DFT results

Compound	Space group	System	Functional	Remark	Result	measured
InAlO3	R32, #155	-	DFT-LDA	-	mean electron mass 0.25 electron masses	-
CdZn2Te3	P3m1, #156	under uniaxial strain of +1% in the [1-100] direction	bond-order (force field)	-	energy relative to the unstrained cell 0.373 meV/atom; uniaxial stress, positive in tension 0.419 GPa	-
LaLuAl2O6	P-3m1, #164	-	vdW-DF-C09	-	calculated band gap 3.14 eV	-
Pt2PdTiSi4	Pm, #6	-	PET-OMat-S (machine-learned potential)	-	lowest optical phonon at the zone centre (negative if imaginary) 74.56 cm⁻¹	-
greenockite (CdS)	-	(11-20) in-plane biaxial strain of +1.2%	rSCAN	-	mean electron mass 0.14 electron masses	unstrained CdS (P63mc): electron mass = 0.21 m_e (average weighted mass)
GaBP2	P3m1, #156	(0001) in-plane biaxial strain of -1%	GGA-PBEsol	-	volume 15.3 Å³ per atom	-
TiWMoC2	R3m, #160	-	PET-OMat-S (machine-learned potential)	-	lowest optical phonon at the zone centre (negative if imaginary) 107.9 cm⁻¹	-
Cd4SnSiO8	F-43m	-	SevenNet-l3i5 (machine-learned potential)	-	lowest optical phonon at the zone centre (negative if imaginary) 50.23 cm⁻¹	-
MoCo2	Fd-3m, #227	cell parameters taken from NbCo2	DFT-LDA	-	density of states within about 0.2 eV of the Fermi level 1.835 states/eV per atom; spin polarisation near the Fermi level -12.44 %; largest spin moment on one atom 0.396 μB	-
MgIn2Se4	I-42d, #122	-	PBE0@PBE	-	calculated band gap 2.43 eV	-
KSc2CuO4	C2/m, #12	at 8 gigapascals	GLLB-SC	-	calculated smallest direct gap 5.324 eV	-
2H-PbI2	P-3m1, #164	-	PBE+D3(BJ)	-	lowest optical phonon at the zone centre (negative if imaginary) 61.24 cm⁻¹; mean electronic relative permittivity 6.270; long-wavelength refractive index (mean over directions) 2.504	electronic permittivity = 5.9 (2H, along c), refractive index = 2.7
Ba2TiPbO6	Fm-3m, #225	-3.6% (001) biaxial strain, out-of-plane dimension fixed	GGA-PBEsol	-	energy relative to the unstrained cell 47.34 meV/atom; mean in-plane stress, positive in tension -16.12 GPa	-
ZrMoPI	Pmm2	-	DFT-LDA	-	volume 20.6 Å³ per atom	-
Ge2ScSbTe5	Cm, #8	-	GGA-PBEsol	-	energy of formation -0.37 eV per atom	-
AgCu3Se2	R-3m, #166	-	GGA-PBE	-	calculated band gap 0.00 eV	-
VSnS2Se2	P3m1	on the lattice of NbSnS2Se2	rev-vdW-DF2	-	mean distance to the nearest neighbour 2.539 Å; mean distance from the V site to its 6 nearest neighbours 2.495 Å	-
Ta2S5	Pmmn, #59	-	GGA-PBEsol	-	shear modulus (Hill average) 10.19 GPa; Young's modulus (Hill average) 26.29 GPa; Poisson's ratio (Hill average) 0.290; longitudinal speed of sound in a polycrystal 2.725 km/s; transverse speed of sound in a polycrystal 1.481 km/s	-
AuBi3	Pm-3m, #221	-	GGA-PBE	-	volume 28.6 Å³ per atom	-
Sc4Fe2InAl	Pmmm	-	PET-OMat-S (machine-learned potential)	-	lowest optical phonon at the zone centre (negative if imaginary) 70.51 cm⁻¹	-
Cu2Co2AsSb	P4mm, #99	under uniaxial strain of +0.75% in the [110] direction	GGA-PBE	-	lattice constant a 3.877 Å; lattice constant c 5.837 Å; density 8.361 g/cm³; mean distance to the nearest neighbour 2.478 Å; shortest distance from Cu to its first shell of neighbours 2.530 Å; longest distance from Cu to its first shell of neighbours 2.760 Å	-
LiOsCa2O6	Fm-3m, #225	-	r²SCAN	-	energy of formation -2.14 eV per atom	-
GeSi13	R3m	-1% uniaxial strain along [1-100]	GGA-PBEsol	-	calculated band gap 0.33 eV	-
graphite (C)	P6_3/mmc, #194	-	DFT-LDA	-	volume 8.5 Å³ per atom	volume = 8.82 Å³/atom (diffraction)
AlGa	P4/mmm	at 6 GPa	GGA-PBE	-	change in volume -7.515 %	-
PbHg4S5	Imm2	-	DFT-LDA	-	calculated band gap 0.99 eV	-
TeSe2	P4_32_12, #96	-	GGA-PBE	-	volume 32.6 Å³ per atom	-
Al3PAs2	Cc, #9	-	SCAN	doubtful: it includes the strain energy of another functional's geometry	energy of formation -0.65 eV per atom	-
ScInN2	P4/mmm	-	GGA-PBE	-	volume 12.3 Å³ per atom	-
LiBiZr2O6	P4/mmm, #123	-	mBJ	-	mean electron mass 0.66 electron masses	-
YScN2	P4/mmm, #123	ε = +2% along [110], all other strain components zero	SevenNet-0 (machine-learned potential)	without LO-TO splitting	top optical phonon 498 cm⁻¹	-
HgGaS2Cl	P2/m	-	optB88-vdW	doubtful: it relaxed to a cell whose proportions differ from the given one's by over 8%	calculated band gap 0.43 eV	-